{"compound": "C14 TiZn2", "space_group": "P63/mmc", "method": "LDA", "volume [A^3/atom]": 13.9, "observed": "volume 15.19 Å³/atom (diffraction)"}
{"compound": "PdNi₃", "space_group": "Pmmm, orthorhombic", "method": "LDA", "total magnetic moment per atom [μ_B/atom]": 0.59, "observed": "Ni0.75Pd0.25 (alloy, Fm-3m): saturation moment per atom 0.59 μB"}
{"compound": "TiSiC₂", "space_group": "P3m1, trigonal", "system": "uniaxial strain ε = -3% along [0001]", "method": "PBE", "strain energy [meV/atom]": 9.940, "uniaxial normal stress (compression negative) [GPa]": -8.744}
{"compound": "ScInAl₄N₆", "space_group": "Cm, monoclinic", "method": "PBEsol", "remark": "doubtful", "direction-averaged hole mass m_h (harmonic mean) [m_e]": 1.614}
{"compound": "Ru₅Pt₃", "space_group": "Pmm2, orthorhombic", "system": "uniaxial strain ε = -2% along [100]", "method": "PBE", "longest Pt–X distance (X = first-shell neighbor) [Å]": 2.881, "mean lateral strain ε_lat [%]": 0.566}
{"compound": "ScInO₃", "space_group": "R3̄, rhombohedral", "system": "biaxially strained by +1% in the (0001) plane, cell otherwise fixed", "method": "PBEsol", "average nearest-neighbor distance ⟨d_NN⟩ [Å]": 2.085, "shortest In–X distance (X in the first shell) [Å]": 2.195, "longest In–X distance (X = first-shell neighbor) [Å]": 2.203}
{"compound": "tetradymite-type Sb2SeTe2", "space_group": "R-3m", "system": "-0.75% biaxial strain in the (0001) plane", "method": "LDA", "lowest Γ-point phonon frequency excluding acoustic modes (imaginary reported as negative) [1/cm]": 54.43}
{"compound": "zinc-blende ZnSe", "method": "Stillinger-Weber (force field)", "Voigt–Reuss–Hill shear modulus [GPa]": 26.92, "polycrystalline Young's modulus (Hill) [GPa]": 70.61, "elastic modulus C11 [GPa]": 92.64, "elastic modulus C12 [GPa]": 47.45, "elastic modulus C44 [GPa]": 30.25, "observed": "shear modulus 29 GPa (polycrystal, 298 K), Young's modulus 70.3 GPa (polycrystal, CVD material), C11 89.5 GPa (zinc blende), C12 52.4 GPa (zinc blende), C44 44.05 GPa (single crystal)"}
{"compound": "Ga₃PAs₂", "space_group": "P3m1, trigonal", "system": "(0001) biaxial strain, ε = +1.5%", "method": "HSE06@PBE", "remark": "doubtful: the k-mesh, or the interpolation on it, may be too coarse", "theoretical smallest direct gap [eV]": 1.030}
{"compound": "Al₃NAs₂", "space_group": "P3m1, trigonal", "method": "LDA", "theoretical bandgap [eV]": 0.00}
{"compound": "indium monosulfide (InS)", "system": "two-dimensional crystal, +2.4% uniaxial strain along the shortest lattice vector, other dimensions fixed", "method": "PBEsol", "VBM depth below vacuum [eV]": 6.32}
{"compound": "SnSiGe2", "space_group": "P3m1", "system": "-0.8% biaxial strain in the (0001) plane", "method": "LDA", "theoretical bandgap [eV]": 0.00}
{"compound": "Sn₂GeSiO₈", "space_group": "Cmm2, orthorhombic", "method": "PBEsol", "m_e* [m_e]": 0.23}
{"compound": "Ge₂V₂Te₅", "space_group": "P3m1, trigonal", "method": "rVV10", "theoretical bandgap [eV]": 0.00}
{"compound": "PbLa₂TiO₆", "space_group": "R32, rhombohedral", "system": "pressure: 6 GPa", "method": "r2SCAN", "lattice constant a [Å]": 6.073, "c [Å]": 15.14, "ρ [g/cc]": 6.477, "average nearest-neighbor distance ⟨d_NN⟩ [Å]": 2.088, "average La-site bond length (6 nearest neighbors) [Å]": 2.385}
{"compound": "α-silicon nitride", "system": "(0001) biaxial strain, ε = -1%", "method": "PBE+D3(BJ)", "direction-averaged hole mass m_h (harmonic mean) [m_e]": 1.504}